DFT results

crystal	symmetry	case	functional	remark	result	observed
Al6PdGe2	P-62m, No. 189	-	r2SCAN meta-GGA	-	volume 16.7 Å³ per atom	-
Mo2PtAu	Cmmm	-	OFR2	-	density of states within about 0.2 eV of the Fermi level 0.882 states/eV per atom; mean Fermi velocity 3.775 10⁵ m/s	-
NiPt4Co	P4/mmm, No. 123	+0.75% uniaxial strain along [100]	r2SCAN meta-GGA	-	lowest optical phonon at the zone centre (negative if imaginary) 60.80 cm⁻¹	-
Co4LuLa3Si4	I4mm, No. 107	-	r2SCAN meta-GGA	-	density of states within about 0.4 eV of the Fermi level 0.486 states/eV per atom; highest zone-centre vibration of the computed cell 398.3 cm⁻¹	-
hcp iridium	P6_3/mmc, No. 194	+3.6% biaxial strain in the (11-20) plane	PBEsol+SOC	-	density of states within about 0.2 eV of the Fermi level 1.254 states/eV per atom; mean Fermi velocity 4.622 10⁵ m/s; energy relative to the unstrained cell 75.91 meV/atom; mean in-plane stress, positive in tension 22.56 GPa	-
VMgO3	Cmcm, No. 63	-0.8% biaxial strain in the (100) plane	revTPSS	-	net magnetic moment 0.20 μB per atom	-
Zn3HgMgS3Te2	Cm, No. 8	-	DFT (PBEsol)	doubtful	static dielectric constant 12.3	-
NbSrSbO6	Cm, No. 8	-	MACE-MPA-0+D3(BJ) (machine-learned potential)	-	volume 15.1 Å³ per atom	-
ScAlO3	R-3	-	B1WC	-	calculated band gap 6.08 eV	-
BaPtInSn2	Imm2	+0.8% biaxial strain in the (001) plane	PET-OMAD-S (machine-learned potential)	-	energy relative to the unstrained cell 0.724 meV/atom; mean in-plane stress, positive in tension 0.558 GPa	-
β-Ga2Se3	Cc	-	HSE06 hybrid DFT	-	lattice constant a 6.745 Å; lattice constant b 11.87 Å; lattice constant c 6.705 Å; density 4.913 g/cm³; mean distance to the nearest neighbour 2.388 Å; β of the conventional cell 108.6 °	a = 6.66 Å (diffraction structure determination, on the paper's own axes)
Pt2Ta2Sr	I4/mmm, No. 139	-	vdW-DF-C09	-	density of states within about 0.2 eV of the Fermi level 0.801 states/eV per atom	-
Al3GaTiO8	Cm	-	DFT (PBEsol)	-	mean electronic relative permittivity 3.941; long-wavelength refractive index (mean over directions) 1.985	-
AlZn3	Pm-3m, No. 221	-	r2SCAN meta-GGA	-	volume 14.8 Å³ per atom	-
rock-salt BaTe	Fm-3m	+0.75% biaxial strain in the (001) plane	RS-DDH	-	calculated smallest direct gap 2.986 eV	-
BiCa2Sb2	Immm, No. 71	-	PET-MAD-S 1.6 (machine-learned potential)	-	lowest optical phonon at the zone centre (negative if imaginary) 53.75 cm⁻¹	-
Ba2P	Pnnm	-	r2SCAN meta-GGA	-	formation energy -0.98 eV per atom	-
Y2GaInN4	R3m, No. 160	+3.6% uniaxial strain along [11-20]	DFT-LDA	-	calculated smallest direct gap 0.691 eV	-
RhLaAsO	P4/nmm, No. 129	-	DFT (PBEsol)	-	elastic constant C33 117.0 GPa; elastic constant C44 51.23 GPa; Poisson's ratio (Hill average) 0.296; longitudinal speed of sound in a polycrystal 4.606 km/s; transverse speed of sound in a polycrystal 2.481 km/s; elastic Debye temperature 316.9 K	-
AlIn2N3	P3m1, No. 156	at 5 GPa	DFT (PBEsol)	-	calculated band gap 0.38 eV	-
ZrSi2	P6/mmm	-	HSE12s	-	density of states within about 0.2 eV of the Fermi level 0.437 states/eV per atom; mean Fermi velocity 8.685 10⁵ m/s	-
gamma-magnesium orthogermanate	-	+3% uniaxial strain along [001], other dimensions held	HSE06 hybrid DFT	-	lowest optical phonon at the zone centre (negative if imaginary) 192.8 cm⁻¹	-
Al2Cu2SeSTe2	C2, No. 5	-	r2SCAN+D4	doubtful: it includes the strain energy of another functional's geometry	formation energy -0.60 eV per atom	-
Cs5K3S2Se2	Cm	-	DFT (PBEsol)	-	lowest optical phonon at the zone centre (negative if imaginary) 34.45 cm⁻¹; mean electronic relative permittivity 3.550; long-wavelength refractive index (mean over directions) 1.884	-
alpha-plumbic oxide	-	-1% uniaxial strain along [100]	r2SCAN meta-GGA	-	lowest optical phonon at the zone centre (negative if imaginary) 82.94 cm⁻¹	-
Mo3Ti2Nb4	P-3m1, No. 164	-	MACE-MPA-0 (machine-learned potential)	-	lowest optical phonon at the zone centre (negative if imaginary) 109.4 cm⁻¹	-
AlB2-type vanadium diboride	-	-	N12	-	lowest optical phonon at the zone centre (negative if imaginary) 497.3 cm⁻¹	-
AlAg2	Fm-3m, No. 225	-	r2SCAN meta-GGA	-	bulk modulus 82 GPa	-
CdPb5S5Se	P3m1, No. 156	-1% uniaxial strain along [0001]	DFT (PBEsol)	-	calculated smallest direct gap 0.283 eV	-
YCd2Si2	I4/mmm, No. 139	-	vdW-DF2	doubtful: it includes the strain energy of another functional's geometry	formation energy 0.03 eV per atom	-
Mg2BaO3	Immm, No. 71	+1.6% biaxial strain in the (100) plane	r2SCAN meta-GGA	-	volume 13.4 Å³ per atom	-
Nb3TaAsP3	Pmm2, No. 25	-	PET-OMat-S (machine-learned potential)	without LO-TO splitting	highest zone-center phonon frequency 378 cm⁻¹	-